Computed values

chalcopyrite ZnGeAs2, uniaxial [001] strain of +1% / DFT (PBE) / cell length a 5.738 Å / c 11.48 Å / ρ 5.059 g cm⁻³ / average nearest-neighbor distance ⟨dNN⟩ 2.485 Å / shortest As nearest-neighbour distance 2.484 Å / maximum distance from As to its first-shell neighbors 2.485 Å; vs expt.: unstrained ZnGeAs2 (chalcopyrite, I-42d): a = 5.67 Å (X-ray diffraction), density = 5.32 g/cm³
fluorite-type CoSi2 (Fm-3m) / DFT-LDA / cell length a 5.287 Å / ρ 5.175 g cm⁻³ / average nearest-neighbor distance ⟨dNN⟩ 2.289 Å; vs expt.: a = 5.365 Å (300 K), density = 4.92 g/cm³ (CaF2 type)
Fe2PCl (P4mm), -2% uniaxial strain along [110] / rev-vdW-DF2 / cell length a 3.403 Å / c 5.714 Å / ρ 4.470 g cm⁻³ / average nearest-neighbor distance ⟨dNN⟩ 2.313 Å / shortest P nearest-neighbour distance 2.284 Å / maximum distance from P to its first-shell neighbors 2.284 Å
Nb2CN (P4/nmm, tetragonal), uniaxial [001] strain of -2.4% / r2SCAN meta-GGA / cell length a 3.152 Å / c 8.720 Å / ρ 8.121 g cm⁻³ / average nearest-neighbor distance ⟨dNN⟩ 2.167 Å / shortest N nearest-neighbour distance 2.197 Å / maximum distance from N to its first-shell neighbors 2.229 Å
ordered Sn0.25Ge0.25Si0.5O2 (C2, monoclinic), +1% isotropic strain within the (010) plane / r2SCAN meta-GGA / cell length a 7.186 Å / b 7.060 Å / c 7.255 Å / ρ 3.388 g cm⁻³ / average nearest-neighbor distance ⟨dNN⟩ 1.660 Å / shortest Si nearest-neighbour distance 1.623 Å
NbWMo2S8 (Imm2, orthorhombic), -1.5% isotropic strain within the (010) plane / PBE+D3(BJ) / cell length a 3.141 Å / b 23.99 Å / c 5.448 Å / ρ 5.866 g cm⁻³ / average nearest-neighbor distance ⟨dNN⟩ 2.400 Å / shortest Nb nearest-neighbour distance 2.427 Å
In3Ga2Al2As7 (R3m, rhombohedral), +0.5% isotropic strain within the (0001) plane / DFT (PBEsol) / cell length a 4.158 Å / c 70.84 Å / ρ 4.990 g cm⁻³ / average nearest-neighbor distance ⟨dNN⟩ 2.501 Å / shortest Ga nearest-neighbour distance 2.448 Å / maximum distance from Ga to its first-shell neighbors 2.518 Å
AlPO4 (I-4, tetragonal) / DFT (PBEsol) / cell length a 5.051 Å / c 7.417 Å / ρ 2.141 g cm⁻³ / average nearest-neighbor distance ⟨dNN⟩ 1.568 Å / shortest O nearest-neighbour distance 1.533 Å / maximum distance from O to its first-shell neighbors 1.533 Å; vs expt.: AlPO4 (trigonal, P3121): density = 2.56 g/cm³ (single crystal, 298 K)
Zr3WRu2Si3 (Amm2, orthorhombic), +1% isotropic strain within the (100) plane / DFT (PBEsol) / cell length a 3.459 Å / b 11.90 Å / c 6.980 Å / ρ 8.600 g cm⁻³ / average nearest-neighbor distance ⟨dNN⟩ 2.572 Å / shortest Ru nearest-neighbour distance 2.420 Å
WMoRuO9 (P4mm, tetragonal), +1% isotropic strain within the (110) plane / DFT (PBEsol) / cell length a 3.776 Å / c 11.42 Å / ρ 5.354 g cm⁻³ / average nearest-neighbor distance ⟨dNN⟩ 1.868 Å / shortest O nearest-neighbour distance 1.843 Å / maximum distance from O to its first-shell neighbors 1.987 Å
LiNi2SbO4 (P4/nmm) / PBE+U / cell length a 6.841 Å / c 4.449 Å
CrCoAs (P4/nmm, tetragonal), +4.5% isotropic strain within the (001) plane / DFT-LDA / cell length a 3.671 Å / c 5.673 Å / ρ 8.072 g cm⁻³ / average nearest-neighbor distance ⟨dNN⟩ 2.349 Å / shortest As nearest-neighbour distance 2.348 Å / maximum distance from As to its first-shell neighbors 2.626 Å
LaYMn2O6 (P-3m1) / DFT (PBEsol) / cell length a 3.681 Å / c 11.15 Å / ρ 5.506 g cm⁻³ / average nearest-neighbor distance ⟨dNN⟩ 1.989 Å
SnSi2O6 (C2), +0.5% uniaxial strain along [100] / DFT (PBE) / cell length a 9.410 Å / b 4.960 Å / c 5.756 Å / ρ 3.349 g cm⁻³ / average nearest-neighbor distance ⟨dNN⟩ 1.669 Å / shortest Si nearest-neighbour distance 1.630 Å
Sr2TiRuO6 (P4/mmm, tetragonal), under 2 GPa / DFT (PBE) / cell length a 3.913 Å / c 7.908 Å / ρ 5.762 g cm⁻³ / average nearest-neighbor distance ⟨dNN⟩ 2.112 Å / shortest Sr nearest-neighbour distance 2.754 Å / maximum distance from Sr to its first-shell neighbors 2.809 Å
Cs2AuScCl6 (Pmn2_1, orthorhombic), under 4 GPa / DFT (PBE) / cell length a 3.910 Å / b 9.004 Å / c 15.19 Å / ρ 4.474 g cm⁻³ / average nearest-neighbor distance ⟨dNN⟩ 2.611 Å / average distance from the Sc site to its 6 nearest neighbors 2.513 Å
L12 TiPt3 (Pm-3m, cubic) / DFT (PBE) / cell length a 3.946 Å / ρ 17.11 g cm⁻³ / average nearest-neighbor distance ⟨dNN⟩ 2.791 Å; vs expt.: a = 3.89 Å (L1_2)
Ta2NbN3 (Imm2, orthorhombic), uniaxial [010] strain of -1.5% / DFT (PBEsol) / cell length a 2.937 Å / b 16.95 Å / c 5.087 Å / ρ 13.03 g cm⁻³ / average nearest-neighbor distance ⟨dNN⟩ 2.203 Å / shortest N nearest-neighbour distance 2.196 Å
Dion–Jacobson layered perovskite CsLaNb2O7, uniaxial [001] strain of +0.75% / DFT (PBEsol) / cell length a 3.874 Å / c 11.33 Å / ρ 5.564 g cm⁻³ / average nearest-neighbor distance ⟨dNN⟩ 2.101 Å / shortest La nearest-neighbour distance 2.669 Å / maximum distance from La to its first-shell neighbors 2.739 Å; vs expt.: unstrained CsLaNb2O7 (P4/mmm): a = 3.908, c = 11.16 Å (296 K, diffraction)
ordered Ge0.5Si2Sn0.5C2 (P3m1, trigonal) / r2SCAN meta-GGA / cell length a 3.307 Å / c 13.94 Å / ρ 4.424 g cm⁻³ / average nearest-neighbor distance ⟨dNN⟩ 1.938 Å
ZrTiN2 (P4/mmm), +0.5% biaxial strain in the (110) plane / DFT (PBEsol) / cell length a 3.125 Å / c 4.422 Å / ρ 6.426 g cm⁻³ / average nearest-neighbor distance ⟨dNN⟩ 2.202 Å / shortest Zr nearest-neighbour distance 2.202 Å / maximum distance from Zr to its first-shell neighbors 2.217 Å
ordered Mg0.6Zn0.4O (R-3m, rhombohedral), -3% isotropic strain within the (0001) plane / DFT (PBE) / cell length a 2.940 Å / c 37.67 Å / ρ 5.011 g cm⁻³ / average nearest-neighbor distance ⟨dNN⟩ 2.103 Å / shortest O nearest-neighbour distance 2.085 Å / maximum distance from O to its first-shell neighbors 2.140 Å
PtPdGe2 (Pmn2_1, orthorhombic), under 7.5 GPa / DFT (PBE) / cell length a 3.620 Å / b 5.730 Å / c 6.133 Å / ρ 11.66 g cm⁻³ / average nearest-neighbor distance ⟨dNN⟩ 2.491 Å / shortest Pd nearest-neighbour distance 2.487 Å
La2TiVO6 (Fm-3m, cubic) / DFT-LDA / cell length a 7.681 Å / ρ 6.928 g cm⁻³ / average nearest-neighbor distance ⟨dNN⟩ 2.073 Å
MnCoFe6 (Pmm2, orthorhombic), under 4 GPa / DFT (PBEsol) / cell length a 3.849 Å / b 4.863 Å / c 4.215 Å / ρ 9.451 g cm⁻³ / average nearest-neighbor distance ⟨dNN⟩ 2.379 Å / shortest Mn nearest-neighbour distance 2.386 Å
SiGe (Cm), +0.8% biaxial strain in the (010) plane / DFT (PBE) / cell length a 13.26 Å / b 3.955 Å / c 5.655 Å / ρ 3.738 g cm⁻³ / average nearest-neighbor distance ⟨dNN⟩ 2.415 Å / shortest Si nearest-neighbour distance 2.383 Å
WSeTe, sheet / DFT (PBEsol) / cell length a 3.380 Å / b 5.829 Å / average nearest-neighbor distance ⟨dNN⟩ 2.584 Å / out-of-plane distance between the outermost atoms 3.769 Å / shortest W nearest-neighbour distance 2.522 Å / maximum distance from W to its first-shell neighbors 2.712 Å
MgCd2Se3 (Immm, orthorhombic) / DFT (PBEsol) / cell length a 3.948 Å / b 5.581 Å / c 11.85 Å / ρ 6.183 g cm⁻³ / average nearest-neighbor distance ⟨dNN⟩ 2.771 Å
ordered Cd0.5Hg0.5S (Pmm2, orthorhombic), -2% isotropic strain within the (100) plane / DFT (PBE) / cell length a 4.307 Å / b 4.139 Å / c 17.50 Å / ρ 6.021 g cm⁻³ / average nearest-neighbor distance ⟨dNN⟩ 2.561 Å / shortest Cd nearest-neighbour distance 2.550 Å
Eu3Pd20Si6 (Fm-3m, cubic) / PBE+U / cell length a 12.43 Å
HfZrN2 (P4/mmm) / DFT (PBEsol) / cell length a 3.198 Å / c 4.527 Å / ρ 10.68 g cm⁻³ / average nearest-neighbor distance ⟨dNN⟩ 2.261 Å
Ca4GeN4 (P21/c), -3% biaxial strain in the (010) plane / r2SCAN meta-GGA / cell length a 8.955 Å / b 6.124 Å / c 10.77 Å / ρ 3.625 g cm⁻³ / average nearest-neighbor distance ⟨dNN⟩ 2.091 Å / shortest N nearest-neighbour distance 1.867 Å; vs expt.: Ca4GeN4 (P21/c): a = 9.282, b = 6.043, c = 11.161 Å (on the paper's own axes)